Simulation summary

When Li2Ni3Ga (space group R-3m) (+2% biaxial strain in the (10-10) plane) is calculated with PBEsol, the lattice constant c is 11.89 Å, the density is 5.540 g/cm³, the mean distance to the nearest neighbour is 2.494 Å, the shortest distance from Ga to its first shell of neighbours is 2.406 Å, the longest distance from Ga to its first shell of neighbours is 2.414 Å and the strain normal to the (10-10) plane is -1.350 %. When lanthanum yttrium aluminum oxide (LaYAl2O6) (space group R32) ((0001)-plane biaxial strain: -0.5%) is calculated with LAK (remark: doubtful), the hole mass (harmonic mean over directions) is 1.707 m_e. We ran PBE on delta-HAlO2 (space group Pmn2_1) and found that its calculated smallest direct gap is 5.683 eV. We ran PET-OMAD-S (machine-learned potential) on BaTe2 (space group I4/mcm) (-1% biaxial strain in the (001) plane) and found that its volume is 37 Å³/atom. When intermetallic RuCoAl2 (space group P4/mmm) (+4.5% shear deformation between [110] and [001]) is calculated with r2SCAN (remark: without LO-TO splitting), the highest zone-center phonon frequency is 398 cm-1. When CdI2-type SnSe2 (uniaxial strain ∥ [11-20]: +1.5%, transverse dimensions constant) is calculated with MACE-MPA-0+D3(BJ) (machine-learned potential), the lowest optical phonon at the zone centre (negative if imaginary) is 115.3 cm⁻¹. We ran r2SCAN on scandium aluminum oxide (ScAlO3) (space group R32) and found that its bulk modulus is 219 GPa. In experiments on ScAlO3 (orthorhombic perovskite, Pnma), the bulk modulus is 232 GPa (298 K). We ran GLLB-SC on YScGa2O6 (space group P21/c) and found that its mean electron effective mass is 0.45 m_e. We ran PBE+D3(BJ) on 1T-HfSe2 and found that its lattice constant a is 3.714 Å, its lattice constant c is 6.079 Å, its density is 7.693 g/cm³, its mean distance to the nearest neighbour is 2.666 Å and its shortest distance from Hf to another atom is 2.666 Å. Experimentally, it has a = 3.748 Å (CdI2 type) and a density of 7.46 g/cm³. When a sheet of InSe is calculated with r2SCAN, the formation energy is -0.7 eV/atom. We ran vdW-DF on an atomically thin sheet of GeBiSbS4 (uniaxial ΔL/L_0 = +2% along the in-plane direction orthogonal to a shortest lattice vector) and found that its energy relative to the unstrained cell is 1.773 meV/atom and its uniaxial stress, positive in tension is 1.419 N/m. We ran PBEsol on tungsten hafnium oxide (WHf3O8) (space group P2/m) and found that its volume is 12 Å³/atom. We ran LDA on an atomically thin sheet of ordered WS1.5Se0.5 (remark: doubtful) and found that its electron affinity is 3.8 eV. When RuB2 (space group Pmmn) (-1.6% uniaxial strain along [100]) is calculated with PBEsol, the lowest optical phonon at the zone centre (negative if imaginary) is 141.6 cm⁻¹. When ordered YSc0.5In0.5N2 (space group R3m) is calculated with HSEsol, the calculated smallest direct gap is 2.499 eV. We ran HSE06@PBE on potassium lanthanum hafnium oxide (KLaHf2O6) (space group P4/mmm) and found that its calculated band gap is 5.2 eV. We ran r2SCAN on AlCu (space group R-3m) (-1% biaxial strain in the (0001) plane) and found that its density of states within about 0.2 eV of the Fermi level is 0.307 states/eV per atom and its mean Fermi velocity is 9.296 10⁵ m/s. We ran PBE on ordered Ge0.5Sn0.5O2 (space group Cmmm) and found that its density is 6.365 g/cm³, its mean distance to the nearest neighbour is 1.952 Å, its lattice constant a is 6.524 Å, its lattice constant b is 6.637 Å, its lattice constant c is 3.077 Å and its mean distance from the Sn site to its 6 nearest neighbours is 2.064 Å. We ran optB88-vdW on gallium aluminum selenide (GaAlSe3) (space group Imma) and found that its formation energy is -0.5 eV/atom. We ran PBEsol on ordered Sn0.25Ge0.75 (space group R3m) ((0001)-plane biaxial strain: -1%) and found that its calculated band gap is 0.0 eV. When cubic SrTiO3 (space group Pm-3m) is calculated with rev-vdW-DF2, the calculated band gap is 1.8 eV. Measurements on SrTiO3 (Pm-3m) find a band gap of 3.2 eV (cubic perovskite). When zirconium tin telluride (ZrSnTe) (space group P4/nmm) is calculated with LDA, the bulk modulus is 98 GPa. When wurtzite InAs is calculated with GFN1-xTB (tight binding), the volume is 28 Å³/atom. Experiment gives InAs (F-43m) a volume of 27.79 Å³/atom (diffraction). When HfNiSn half-Heusler is calculated with r2SCAN (remark: without LO-TO splitting), the highest zone-center phonon frequency is 228 cm-1.